First-principles data

Q: What does PBEsol give for Al8P3As5 (Pm) (-3.6% uniaxial strain along [001], other dimensions held) (remark: doubtful)?
A: The εs is 10.9.

Q: What does PBEsol give for Hf3ZrO8 (P-4m2)?
A: The unit-cell parameter a is 3.565 Å, the lattice parameter c is 10.30 Å, the ρ_calc is 9.568 g/cc and the mean nearest-neighbor separation is 2.064 Å.

Q: What does PBEsol give for hexagonal diamond Sn (P6_3/mmc, No. 194)?
A: The volume is 34.9 A^3/atom.
Experimentally, Sn (I41/amd) has a volume of 27.06 Å³/atom (298 K, diffraction).

Task: estimate the r2SCAN result for GaInO3 (R3m, No. 160).
Answer: calculated minimum direct band gap 1.243 eV
Measurements on GaInO3 (β-Ga2O3 type, C2/m) find a band gap of 3.3 eV (approximate).

Q: What does LDA give for Ni2AgSn (Fm-3m)?
A: The density of states within about 0.2 eV of the Fermi energy is 0.519 states/eV per atom, the ⟨vF⟩ is 6.628 10⁵ m/s, the isotropic shear modulus μ (Hill approximation) is 36.99 GPa, the polycrystalline Young's modulus (Hill) is 103.7 GPa, the elastic stiffness coefficient c11 is 186.7 GPa and the elastic stiffness coefficient c12 is 169.5 GPa.

Q: What does PET-OMAD-S (machine-learned potential) give for IrAl3 (P-6m2)?
A: The volume is 15.3 A^3/atom.

Q: What does LDA give for ReSe4W (P-6m2, No. 187) (pressurized to 1 GPa)?
A: The net spin moment is 0.00 Bohr magnetons per atom.

Task: estimate the LDA result for InAlSe3 (R32).
Answer: isotropic shear modulus μ (Hill approximation) 27.87 GPa, polycrystalline Young's modulus (Hill) 74.37 GPa, elastic stiffness coefficient c11 121.5 GPa, elastic stiffness coefficient c12 64.01 GPa, elastic stiffness coefficient c13 46.49 GPa and elastic stiffness coefficient c33 118.6 GPa

Task: estimate the PBE+D3(BJ)-ATM result for layered hexagonal AlN (remark: without LO-TO splitting).
Answer: highest Γ-point phonon frequency 694 cm-1
In experiments on AlN (F-43m), the highest zone-centre phonon is 646 cm⁻¹ (film, infrared spectroscopic ellipsometry).

Q: What does PBEsol give for Ti2Ag (I4/mmm) (+1% biaxial strain in the (001) plane)?
A: The relative change in the (001) interplanar spacing is -1.504 %.

Task: estimate the LDA result for CO6Si2 (C2, No. 5) (pressurized to 8 GPa).
Answer: volume 9.3 A^3/atom

Q: What does AM05 give for Fe3N (P6322)?
A: The net spin moment is 1.54 Bohr magnetons per atom.
Experiment gives it a saturation moment per atom of 1.51 μB (average per Fe atom).

Q: What does LDA give for MgO6Sn5 (P4mm, No. 99)?
A: The calculated minimum direct band gap is 1.377 eV.

Q: What does PBE+D3(BJ) give for BiTaSe4 (P-6m2) (+3% biaxial strain in the (0001) plane, other dimensions held)?
A: The density of states within about 0.2 eV of the Fermi energy is 0.804 states/eV per atom, the strain energy Es is 16.95 meV atom⁻¹ and the mean biaxial stress (tension positive) is 3.705 GPa.

Task: estimate the WC result for MnFe2Ni9 (P-3m1) (+1.5% biaxial strain in the (0001) plane, other dimensions held).
Answer: calculated band gap 0.00 eV

Q: What does PBEsol give for IrRuSi4 (P4/mmm, No. 123) (using the RuCoSi4 cell parameters)?
A: The density of states within about 0.2 eV of the Fermi energy is 0.486 states/eV per atom.

Q: What does PBE give for MgO2Zn (Pm, No. 6) (-1.5% isotropic strain within the (001) plane)?
A: The calculated band gap is 1.74 eV.
Experimentally, MgO2Zn (alloy, P63mc) has a band gap of 4.5 eV (film).

Q: What does LDA give for AlGaIn2Sb4 (P-4m2, No. 115)?
A: The elastic stiffness coefficient c44 is 32.94 GPa, the Poisson's ratio νH in the Hill approximation is 0.284, the calculated Vickers hardness (empirical relation) is 3.906 GPa, the vL (polycrystal) is 3.957 km s⁻¹, the vt (polycrystal) is 2.175 km s⁻¹ and the Debye temperature derived from elastic moduli is 230.1 K.

Q: What does rVV10 give for PtNi4 (R-3m) (-1% biaxial strain in the (0001) plane)?
A: The density of states within about 0.2 eV of the Fermi energy is 1.602 states/eV per atom, the spin polarization around the Fermi energy is -76.64 % and the largest on-site spin moment is 0.738 μ_B.

Q: What does LDA give for HfPd2Se2Te4 (P3m1, No. 156) (remark: doubtful: it includes the strain energy of another functional's geometry)?
A: The formation enthalpy is -0.49 eV atom⁻¹.

Q: What does PBE0@PBE give for CsPbSnI5 (Fmmm) (-0.5% uniaxial strain along [010])?
A: The calculated minimum direct band gap is 3.326 eV.

Task: estimate the PBE result for Ag5CuSn2 (Pmm2) (-2% biaxial strain in the (100) plane).
Answer: unit-cell parameter a 4.906 Å, b-axis lattice constant 5.806 Å, lattice parameter c 5.162 Å, ρ_calc 9.489 g/cc, mean nearest-neighbor separation 2.876 Å and d_min(Ag–first shell) 2.834 Å

Task: estimate the GLLB-SC result for CaO6PbTi2 (P4mm, No. 99).
Answer: hole eff. mass (directional harmonic avg.) 0.936 m_0

Q: What does r2SCAN give for Ti2W5 (Fmmm) (+1% uniaxial strain along [100])?
A: The calculated band gap is 0.00 eV.